DFT results

[SevenNet-l3i5 (machine-learned potential)] rhombohedral BaTiO3 (R3m), K substituting for Ba, under -1% of biaxial strain in the (0001) plane, 1 in 7: energy of substitution = 3.8 eV
[DFT (PBE)] hafnium mononitride (HfN) (Fm-3m): electronic density of states near the Fermi level (within about 0.4 eV) = 0.280 states/eV per atom
[MACE-MPA-0 (machine-learned potential)] WMo3S4Te4 (P3m1), Cl_S (site 3 of 4), 1 in 16 (remark: doubtful: it includes the strain energy of another functional's geometry): energy of substitution = 0.3 eV
[DFT (LDA)] wurtzite silver(I) bromide: average volume per atom = 28 A^3/atom; vs observed: AgBr (Fm-3m): volume 24.07 Å³/atom (diffraction)
[DFT (LDA)] LaNi2P2(100) surface (I4/mmm), 8.0 Å film: WF = 4.1 eV
[DFT (r2SCAN)] RuPt(11-20) surface (P-6m2), 8.2 Å film: E_surf = 2.4 J/m2
[PBE+D3(BJ)] WMoS4 (Cm), sheet, 1 layer: ionization potential (IP) = 5.8 eV
[DFT (PBEsol)] tricobalt boride (Co3B) (Pnma), (001) surface plane, 8.7 Å film: E_surf = 3.1 J/m2